formula	symmetry	case	theory	remark	result	lab value
TaTiSi4	Amm2	V_Ti× center, vs. pure elements, 30 atoms/cell	rev-vdW-DF2	doubtful: it includes the strain energy of another functional's geometry	energy of formation 1.9 eV	-
ordered InP0.2Sb0.8	R3m	Ge_Sb center (site 4 of 4), 1 in every 12 substituted	r²SCAN	doubtful	electronic DOS in a window of about ±0.4 eV centered on the Fermi energy 0.130 states/eV per atom	-
ordered AgBr0.75Cl0.25	Pm-3m	-	HSE06	doubtful: it includes the strain energy of another functional's geometry	excess enthalpy over a mechanical mixture of Fm-3m AgBr and Fm-3m AgCl 3.517 meV per atom	-
Cs2Pb2Cl3I3	Pmmm	-	MACE-MPA-0 (machine-learned potential)	-	E_form -1.4 eV atom⁻¹	-
cuprite Cu2O (111)	-	4.9 Å slab	PBE	-	conduction band minimum below the vacuum level 4.5 eV	Cu2O (cuprite, Pn-3m): electron affinity = 3.2 eV
B2 CdSc (110)	Pm-3m	12.3 Å slab	PBEsol	-	average nearest-neighbor distance 3.001 Å; film thickness measured between the outermost atomic centers 9.832 Å; minimum interatomic distance 2.984 Å	-
MnSc2Se4	I41/amd	Zn_Mn center, 1 in every 4 substituted	PBE	-	a 7.872 Å; lattice parameter c 11.12 Å; mean dopant-site bond length (CN = 4) 2.501 Å; lattice volume change on a per-atom basis -0.472 %	-
Si3GeO8	P-4m2	-	PBEsol	-	E_form -2.5 eV atom⁻¹	-
V2Ti4ZrHfSi8	Cmmm	-	PET-OMat-S (machine-learned potential)	-	V/N 15 A^3/atom	-
V3AsP2	Cmcm	-	LAK	doubtful: it includes the strain energy of another functional's geometry	E_form -0.6 eV atom⁻¹	-
Ni2CoSi6	Immm	-	SevenNet-l3i5 (machine-learned potential)	-	E_form -0.4 eV atom⁻¹	-
AgZn2Sr (110)	P4/mmm	12.1 Å slab	PBEsol	-	electronic DOS in a window of about ±0.2 eV centered on the Fermi energy 0.497 states/eV per atom	-
NiPd2RuGe2	P-4m2	-	r²SCAN	-	electronic DOS in a window of about ±0.4 eV centered on the Fermi energy 0.678 states/eV per atom	-
WNbCN (11-20)	P3m1	8.8 Å slab	BLYP	doubtful: it includes the strain energy of another functional's geometry	surface energy per unit area 2.7 J/m²	-
Pd6GeSi2	P3	-	PBE	-	a 6.628 Å; lattice parameter c 3.501 Å	-
InTe-I	-	-	PET-OMat-S (machine-learned potential)	-	V/N 34 A^3/atom	InTe (Fm-3m): volume = 29.22 Å³/atom (diffraction)